First-principles data

compound; symmetry; experiment; functional; calculated bandgap [eV]
Ca2PtO4; Imma; -; DFT-r2SCAN; 1.39
CsNa₂CuBr₄; Cmcm; -; DFT-HSE06; 3.94
C₁₀H₁₂MnN₂O₆; C2/c; -; r2SCAN+rVV10; 3.17
La4FeSn8; Pmm2; -; DFT-r2SCAN; 0.00
CsK₂IrO₂; Pnnm; -; DFT-HSE06; 2.58
LaGdOs₂P₂O₂; P4mm; -; DFT-HSE06; 0.00
Ag₂SiSe₃; P2₁/c; -; DFT-HSE06; 1.68
LiIr₃O₈; P2₁/c; -; DFT-r2SCAN; 0.00
magnesium metagermanate ilmenite; -; MgGeO3 (Pbca): optical gap = 5.68 eV (polycrystal, 295 K, diffuse reflectance); DFT-HSE06; 5.94
Cu2(NO3)4·5H2O; C2/c; -; DFT-HSE06; 4.32
K₂NpSbSe₄; P2/m; -; DFT-HSE06; 1.55
NaInUCl₆; P-31c; -; DFT-HSE06; 2.74
Sr₂AcBiO₆; P2₁/c; -; DFT-r2SCAN; 2.41
SrY₂H₈; Immm; -; DFT-HSE06; 1.70
RbSb2(C2O4)F5; P212121; -; DFT-HSE06; 4.61
RbCoAsF₆; P1; -; DFT-HSE06; 5.01